Simulation summary

r2SCAN meta-GGA run on monoclinic lead pyroarsenate(001) (space group C2) finished: surface energy = 0.27 J/m²
r2SCAN meta-GGA run on rhombohedral Ca₄TiSn₃O₁₂ (space group R3̄) finished: density = 4.81 g/cm³, energy above competing phases = 36 meV/atom, cohesive energy = 5.54 eV/atom
r2SCAN+rVV10 run on monoclinic K₃SbO₄ (space group P2/c) finished: bulk modulus = 60 GPa
DFT-LDA run on tetragonal NbPt₇B (space group P4/mcc) finished: bulk modulus = 269 GPa
r2SCAN meta-GGA run on triclinic LaPaAl₈C₈ (space group P1̄) finished: shear modulus = 106 GPa, Young's modulus = 262 GPa
HSE06 hybrid DFT run on hexagonal Be₃Al₂N₄ (space group P6₃/mmc) finished: net magnetic moment = 0.00 μB per atom
r2SCAN+rVV10 run on Zr3Ru4Bi (space group Im-3m) finished: volume = 17.2 Å³ per atom
r2SCAN+U+rVV10 run on rhombohedral TlFe(CO₃)(SeO₃) (space group R3) finished: density = 5.29 g/cm³
r2SCAN meta-GGA run on cubic Laves phase TaCr₂ finished: volume = 13.7 Å³ per atom [measured: TaCr2 (P63/mmc): volume = 14.11 Å³/atom (diffraction)]
r2SCAN+rVV10 run on orthorhombic magnesium tin nitride (space group Pna2₁) finished: volume = 13.8 Å³ per atom
r2SCAN+rVV10 run on hexagonal ThZr₂(112̄0) (space group P6/mmm) finished: surface energy = 1.65 J/m²
r2SCAN+rVV10 run on orthorhombic MnRhBi₃ (space group Cmmm) finished: volume = 25.0 Å³ per atom